Simulation summary

- BaAl2TiO6 [#155]: PBE enthalpy of formation -2.65 eV per atom
- CaFeOS [#36], at 2 GPa: revTPSS average volume per atom 16.5 Å³ per atom [experiment: CaFeOS (P63mc) at ambient pressure: volume 17.29 Å³/atom (293 K, diffraction)]
- Li2FeNiO4 [I-4m2], +0.8% biaxial strain in the (110) plane: SevenNet-0 (machine-learned potential) strain energy 0.578 meV/atom, mean biaxial stress (tension positive) 1.275 GPa
- TaMnNiAl [F-43m]: SevenNet-0 (machine-learned potential) average volume per atom 13.5 Å³ per atom
- ZrW4Ti3Si8 [#6]: LDA total magnetic moment per atom 0.00 μB per atom
- Ru4IrNi3 [#42], -2% biaxial strain in the (010) plane: PBEsol average volume per atom 12.2 Å³ per atom
- HfZr2N3 [#164]: PBE average volume per atom 12.0 Å³ per atom
- KZn2Ga [#216]: PBEsol (remark: doubtful: the cell is unstable against strain in DFT) C11 40.89 GPa, C12 25.32 GPa, C44 -29.24 GPa, Voigt–Reuss–Hill shear modulus 7.24 GPa, VRH-averaged elastic modulus E 20.11 GPa, Poisson's ratio ν_H in the Hill approximation 0.390
- SnGeSTe [#160], -3.6% biaxial strain in the (0001) plane: CHGNet 0.3.0 (machine-learned potential) average volume per atom 26.3 Å³ per atom
- ordered WGe0.5Si1.5 [#6], -3% uniaxial strain along [001]: PBEsol average volume per atom 13.5 Å³ per atom
- Ti2Pt2GeSi [#115]: PBEsol (remark: doubtful) average high-frequency dielectric constant 18.55, direction-averaged n(0) 4.307
- Ga2AlBN4 [#187]: MACE-MPA-0 (machine-learned potential) (remark: doubtful: it includes the strain energy of another functional's geometry) enthalpy of formation -0.11 eV per atom
- C7Si5 [#5]: r2SCAN (remark: without LO-TO splitting) highest Γ-point phonon frequency 988 cm-1
- Mg6SnSb [#38]: PET-OMat-S (machine-learned potential) enthalpy of formation -0.09 eV per atom
- Hf3WO8 [#38]: PET-OMat-S (machine-learned potential) (remark: without LO-TO splitting) highest Γ-point phonon frequency 651 cm-1
- La4HfTi3O14 [#166], -1.2% biaxial strain in the (0001) plane: PBE perpendicular strain ε_⊥ along the (0001) normal 1.054 %
- Sc2Mn2Os3B4 [Pbam]: PBE total magnetic moment per atom 0.08 μB per atom
- La2O3 (lanthanum sesquioxide) [#164], -2.4% biaxial strain in the (10-10) plane: LDA lowest Γ-point phonon frequency excluding acoustic modes (imaginary reported as negative) 111.8 cm-1
- BaSrZr2O6 [#123]: r2SCAN computed smallest valence-to-conduction band gap at the same k-point 4.150 eV
- cubic gallium monoarsenide, -1.6% biaxial strain in the (001) plane: PET-OMat-S (machine-learned potential) (remark: without LO-TO splitting) highest Γ-point phonon frequency 259 cm-1 [experiment: unstrained GaAs (F-43m): highest zone-centre phonon 267.5 cm⁻¹ (zone-centre TO phonon)]
- TaNb2VC2 [Cm], +3.6% uniaxial strain along [100], other dimensions held: SCAN computed electronic band gap 0.00 eV
- davemaoite (monocalcium silicate) [#221]: PBE Voigt–Reuss–Hill shear modulus 149.6 GPa, VRH-averaged elastic modulus E 364.3 GPa, C11 340.9 GPa, C12 152.1 GPa, C44 203.6 GPa
- Na2HPO4 [P21]: r2SCAN computed smallest valence-to-conduction band gap at the same k-point 5.789 eV
- MgZn2O3 [#156], P3m1 order with 17% unlike pairs: BLYP enthalpy of formation -2.08 eV per atom
- SiO2 (silicon(IV) oxide) [#20]: PBE Debye temperature (elastic) 468.6 K [experiment: SiO2 (α-quartz, P3121): Debye temperature 570 K (298 K, from elastic constants)]
- Ba2TiSnO6 [#225]: PBE0 computed electronic band gap 4.95 eV
- GaAl2As3 [#119], on the lattice of GaAl2P3: PBEsol C33 147.6 GPa, C44 53.89 GPa
- Pb2SiC [#8]: PBEsol average volume per atom 21.2 Å³ per atom
- InAlAsSb [#25], +3.6% uniaxial strain along [001], other dimensions held: PBEsol mean nearest-neighbour (NN) spacing 2.615 Å, shortest In–neighbor distance in the first coordination shell 2.684 Å, maximum first-shell bond length around indium 2.809 Å
- ordered Si0.5Ge0.5 [#166], +1% biaxial strain in the (10-10) plane: PBE (remark: without LO-TO splitting) highest Γ-point phonon frequency 465 cm-1 [experiment: Si0.5Ge0.5 (diamond-type random alloy, Fd-3m): highest zone-centre phonon 490 cm⁻¹ (film, 300 K, Raman scattering)]
- W2Mo2Se7Te [#6], -2% biaxial strain in the (001) plane: PBE+D3(BJ) lattice parameter a 5.607 Å, cell parameter along the b axis 3.241 Å, unit-cell parameter c 13.03 Å, ρ_calc 8.695 g/cm3, mean nearest-neighbour (NN) spacing 2.536 Å, shortest Mo–neighbor distance in the first coordination shell 2.516 Å
- Rb2S3 [Cmc21], on the lattice of Cs2S3: PBE computed smallest valence-to-conduction band gap at the same k-point 1.424 eV